Computed values

[PBE+D3] Be1 Br1 Cl1 (space group C2/m, no. 12) (remark: without LO-TO splitting): ω_max(Γ) = 642 cm⁻¹
[r2SCAN] C2HN3 (space group Cmc21) (remark: without LO-TO splitting): ω_max(Γ) = 3308 cm⁻¹
[r2SCAN] Cs1 Na1 O3 Zr1 (space group I4mm, no. 107) (remark: without LO-TO splitting): ω_max(Γ) = 708 cm⁻¹
[r2SCAN] Al1 K1 O8 S2 (space group R3̄, no. 148) (remark: without LO-TO splitting): ω_max(Γ) = 1299 cm⁻¹
[r2SCAN+rVV10] Cr1 H1 P2 (space group R3̄m, no. 166) (remark: without LO-TO splitting): ω_max(Γ) = 2343 cm⁻¹
[r2SCAN] C3 N6 Sc2 (space group R3̄c, no. 167) (remark: without LO-TO splitting): ω_max(Γ) = 2275 cm⁻¹
[r2SCAN+rVV10] Cl9 Cs3 Sc2 (space group R3̄c, no. 167) (remark: without LO-TO splitting): ω_max(Γ) = 353 cm⁻¹
[r2SCAN] matteuccite (NaHSO₄·H₂O) (remark: without LO-TO splitting): ω_max(Γ) = 3612 cm⁻¹
[r2SCAN+rVV10] Ruddlesden-Popper Sr₂ZrO₄ (space group I4/mmm, no. 139) (remark: without LO-TO splitting): ω_max(Γ) = 607 cm⁻¹
[r2SCAN+rVV10] Cl3 Na1 Sn1 (space group Pna2₁, no. 33) (remark: without LO-TO splitting): ω_max(Γ) = 254 cm⁻¹
[r2SCAN] monoclinic Rb₂MoO₄ (remark: without LO-TO splitting): ω_max(Γ) = 906 cm⁻¹
[r2SCAN] CaZn(SeCN)4 (space group P-1) (remark: without LO-TO splitting): ω_max(Γ) = 2156 cm⁻¹
[r2SCAN] cubic perovskite CsCaF₃ (remark: without LO-TO splitting): ω_max(Γ) = 369 cm⁻¹
[r2SCAN] Mo1 O4 Zn1 (space group P2/c, no. 13) (remark: without LO-TO splitting): ω_max(Γ) = 879 cm⁻¹; vs expt.: highest zone-centre phonon 878 cm⁻¹ (powder, FT-Raman)
[r2SCAN] Bi1 Li1 Se2 (space group R3̄m, no. 166) (remark: without LO-TO splitting): ω_max(Γ) = 224 cm⁻¹
[r2SCAN+rVV10] Lu₂CdS₄ thiospinel (remark: without LO-TO splitting): ω_max(Γ) = 355 cm⁻¹
[r2SCAN] B5 C1 Rb1 (space group P4/nmm, no. 129) (remark: without LO-TO splitting): ω_max(Γ) = 1188 cm⁻¹
[r2SCAN] PbO (space group P4/nmm) (remark: without LO-TO splitting): ω_max(Γ) = 410 cm⁻¹
[r2SCAN+rVV10] defect chalcopyrite CdGa₂Te₄ (remark: without LO-TO splitting): ω_max(Γ) = 217 cm⁻¹; vs expt.: highest zone-centre phonon 234 cm⁻¹ (Raman scattering)
[r2SCAN+rVV10] Bi2 Cl1 Se4 Y1 (space group C2/m, no. 12) (remark: without LO-TO splitting): ω_max(Γ) = 204 cm⁻¹
[r2SCAN] B2 Bi1 Lu1 O6 (space group R3̄, no. 148) (remark: without LO-TO splitting): ω_max(Γ) = 1244 cm⁻¹
[r2SCAN+rVV10] F6 Na1 P1 (space group Fm3̄m, no. 225) (remark: without LO-TO splitting): ω_max(Γ) = 823 cm⁻¹
[r2SCAN] F6 Rb2 Ti1 (space group P6₃mc, no. 186) (remark: without LO-TO splitting): ω_max(Γ) = 643 cm⁻¹
[r2SCAN] Bi1 O8 Sm1 V2 (space group I4̄m2, no. 119) (remark: without LO-TO splitting): ω_max(Γ) = 938 cm⁻¹